## GaRh2BaP (I4mm)
r²SCAN results
V/N: 20.7 Å^3/atom

## C10H22Cl4Se2Sn (C2/c)
r2SCAN+rVV10 results
V/N: 11.2 Å^3/atom
experimental value: volume 11.67 Å³/atom (120 K, diffraction)

## Ag2PoS3 (Cc)
r²SCAN results
V/N: 22.9 Å^3/atom

## MgScY (P4/nmm)
r²SCAN results
V/N: 27.2 Å^3/atom

## Ti2LaCaO6 (Pc)
r2SCAN+U results
V/N: 11.9 Å^3/atom

## PaPdCsSe3 (P2_1/m)
r2SCAN+rVV10 results
V/N: 29.7 Å^3/atom

## In2PtMg6 (P-62m)
r²SCAN results
V/N: 21.1 Å^3/atom

## Ta2Nb8Rh (C2/m)
r²SCAN results
V/N: 17.5 Å^3/atom

## Fe2HBr6 (P-1)
r2SCAN+U+rVV10 results
V/N: 28.5 Å^3/atom

## BiInBa (P3m1)
r2SCAN+rVV10 results
V/N: 37.1 Å^3/atom

## IrRu4Ni (Amm2)
r²SCAN results
V/N: 13.2 Å^3/atom

## La2MnGe3 (Pmm2)
r²SCAN results
V/N: 23.7 Å^3/atom